Simulation summary

HSE run on F4O4SSr3 [No. 51] finished: calculated smallest valence-to-conduction band separation at the same k-point = 7.43 eV, ρ = 4.11 g cm⁻³, decomposition energy (negative if stable) = 17 meV atom⁻¹
r²SCAN run on CoLu [No. 221] finished: shear modulus μ = 62 GPa, E-modulus = 152 GPa
HSE run on Ge8O47TeTi16 [No. 1], no spin finished: formation energy per atom = -2.6 eV/atom
a fit to the RPA's screening (on r²SCAN's bands) run on Li2TiGeO5 [P4/nmm] finished: screening wave vector = 1.38 Å⁻¹
r²SCAN+rVV10 run on As4Na2Sn2Zn [No. 115] finished: volume per atom = 25 Å³ per atom
r²SCAN run on Cs2Sn2O3 [I213] finished: volume per atom = 26 Å³ per atom; vs measured: Cs2Sn2O3 (Pnma): volume = 26.63 Å³/atom (diffraction)
HSE run on BaCaSi [No. 129] finished: calculated bandgap energy = 0.4 eV
r²SCAN run on (100)-oriented IrW surface [No. 51] finished: r2SCAN molecular adsorption energy of H2O = -0.76 eV
r²SCAN run on LiIr2Sn2Ge2 [R-3m] finished: volume per atom = 17 Å³ per atom
r²SCAN+rVV10 run on AlP [Pbam] finished: volume per atom = 21 Å³ per atom
r²SCAN+rVV10 run on AsLa3Te3 [No. 62] finished: formation energy per atom = -1.8 eV/atom
DD-r²SCANH with spin-orbit coupling run on Sc2MoN4 [Pnma] finished: bandgap difference (lowest direct − fundamental, DD-r2SCANH) = 0.00 eV
r²SCAN run on CuTiRuO6 [Cmmm], (010) surface finished: surface energy σ = 0.6 J/m2
r²SCAN run on (10-13)-oriented CuSiSr surface [No. 194], slab: large finished: NH3 adsorption energy (r2SCAN) = -0.88 eV
r²SCAN+rVV10 run on (20-1)-oriented Ga2Se5 surface [No. 12] (remark: the crystal distorts in a learned potential) finished: electron affinity (semilocal DFT) = 4.17 eV, E_vac − E_VBM (semilocal DFT) = 5.48 eV
r²SCAN run on Be7C2N2 [No. 115] finished: formation energy per atom = -0.7 eV/atom
an optimally tuned hybrid (PBE-based, with a spin-orbit correction) run on CdCl2 [No. 164] finished: calculated smallest vertical gap minus fundamental gap at the optimally tuned hybrid level = 0.14 eV
DD-r²SCANH with spin-orbit coupling run on Br2Cs4PdTe2 [No. 65] finished: bandgap difference (lowest direct − fundamental, DD-r2SCANH) = 0.88 eV
r²SCAN run on MoO33Ta12 [No. 5] finished: K0 = 189 GPa
r²SCAN run on (02-21)-oriented Al3FeTi2 surface [No. 166] finished: surface energy σ = 1.8 J/m2
HSE06+D3 run on ClH32I7N8O32 [No. 81] finished: volume per atom = 11 Å³ per atom
HSE run on Bi2S2Se [No. 166] finished: calculated smallest valence-to-conduction band separation at the same k-point = 1.35 eV
r²SCAN run on Sr2Al7Ge [P4/mmm] finished: surface energy γ of the lowest-energy face in its most stable termination = 0.42 J/m2
r²SCAN run on Bi2Br10CaCdI2Mg [No. 5] finished: shear modulus μ = 5 GPa, E-modulus = 13 GPa